{"compound": "Ti", "space_group": "#229", "method": "optB88-vdW", "remark": "doubtful", "volume [Å3/atom]": 17, "lab value": "volume 17.68 Å³/atom (298 K, diffraction)"}
{"compound": "MnFe2Ni", "space_group": "#123", "method": "LDA", "remark": "doubtful", "volume [Å3/atom]": 10}
{"compound": "LuIn2GaO6", "space_group": "#146", "method": "MACE-MPA-0+D3(BJ) (machine-learned potential)", "volume [Å3/atom]": 12}
{"compound": "VNiP", "space_group": "#216", "method": "PBEsol", "volume [Å3/atom]": 13}
{"compound": "rock-salt SnSe", "space_group": "#225", "method": "PET-OMat-S (machine-learned potential)", "volume [Å3/atom]": 28, "lab value": "volume 27.27 Å³/atom (diffraction)"}
{"compound": "LaYPt4Ga4", "space_group": "#99", "system": "(001) biaxial strain, ε = -2%", "method": "PBEsol", "volume [Å3/atom]": 18}
{"compound": "AlB5N6", "space_group": "Amm2", "method": "rev-vdW-DF2", "volume [Å3/atom]": 10}
{"compound": "ordered Mg0.25Zn0.75O", "space_group": "#9", "method": "rigid-ion Morse (force field)", "volume [Å3/atom]": 12}
{"compound": "GeSi14C", "space_group": "#156", "system": "-0.8% axial strain in the [11-20] direction", "method": "PET-OMat-S (machine-learned potential)", "volume [Å3/atom]": 19}
{"compound": "NiSi2", "space_group": "Fm-3m", "method": "MS2", "volume [Å3/atom]": 13, "lab value": "volume 13.17 Å³/atom (diffraction)"}
{"compound": "SnO", "space_group": "#186", "method": "rVV10", "volume [Å3/atom]": 21, "lab value": "SnO (P4/nmm): volume 17.48 Å³/atom (diffraction)"}
{"compound": "Pb2HfTiO6", "space_group": "#99", "system": "(001) biaxial strain, ε = -1.5%", "method": "MACE-MPA-0 (machine-learned potential)", "volume [Å3/atom]": 14}
{"compound": "Mg5HgSe2Te4", "space_group": "#156", "method": "PBEsol", "volume [Å3/atom]": 31}
{"compound": "ordered TiGe0.25Si1.75", "space_group": "#5", "system": "+1% axial strain in the [001] direction", "method": "PET-OMat-S (machine-learned potential)", "volume [Å3/atom]": 15}
{"compound": "Ba2OTe", "space_group": "#156", "method": "PBE+D3(BJ)", "volume [Å3/atom]": 38, "lab value": "Ba2OTe (P4/nmm): volume 31.49 Å³/atom (200 K, diffraction)"}
{"compound": "CaS", "space_group": "P63/mmc", "method": "revPBE+D3(BJ)", "volume [Å3/atom]": 27, "lab value": "CaS (Fm-3m): volume 23.03 Å³/atom (diffraction)"}
{"compound": "Ta6CAsN4", "space_group": "#6", "method": "PBE", "volume [Å3/atom]": 13}
{"compound": "CoAg3Cu2", "space_group": "#99", "system": "4.5 GPa", "method": "PET-OMat-S (machine-learned potential)", "volume [Å3/atom]": 14}
{"compound": "CdHgZn2Se4", "space_group": "#156", "system": "(11-20) biaxial strain, ε = +1%", "method": "Stillinger-Weber (force field)", "volume [Å3/atom]": 25}
{"compound": "Bi3SbTe6", "space_group": "#6", "system": "(001) biaxial strain, ε = +3%", "method": "PBE+D3(BJ)", "volume [Å3/atom]": 34}
{"compound": "Pb7S2Se5", "space_group": "#166", "method": "PBE", "volume [Å3/atom]": 29}
{"compound": "TiSi2O6", "space_group": "#21", "system": "4 GPa", "method": "rigid-ion Morse (force field)", "volume [Å3/atom]": 15}
{"compound": "AuAlSe2", "space_group": "#156", "method": "PBEsol", "volume [Å3/atom]": 25}
{"compound": "chalcopyrite CdSnAs2", "space_group": "#122", "method": "PBEsol", "volume [Å3/atom]": 28}
{"compound": "Nb2SeTe3", "space_group": "P3m1", "method": "PBE+rVV10L", "volume [Å3/atom]": 26}
{"compound": "WNi", "space_group": "#123", "system": "(001) biaxial strain, ε = -3.6%", "method": "PET-OMat-S (machine-learned potential)", "volume [Å3/atom]": 13}
{"compound": "NiAs-type ZrTe", "method": "PBE", "volume [Å3/atom]": 24, "lab value": "volume 22.49 Å³/atom (diffraction)"}
{"compound": "CeAu4Si2", "space_group": "#65", "system": "(100) biaxial strain, ε = -1.5%", "method": "PBE", "volume [Å3/atom]": 19}
{"compound": "LiAlPtSn", "space_group": "F-43m", "method": "PET-MAD-S 1.6 (machine-learned potential)", "volume [Å3/atom]": 16}
{"compound": "rutile PtO2", "space_group": "P42/mnm", "method": "PBEsol", "volume [Å3/atom]": 11}
{"compound": "Fe2CoNi", "space_group": "#123", "method": "PBEsol", "volume [Å3/atom]": 11}
{"compound": "ordered Cd0.5Zn0.5F2", "space_group": "#65", "method": "PBEsol", "volume [Å3/atom]": 13}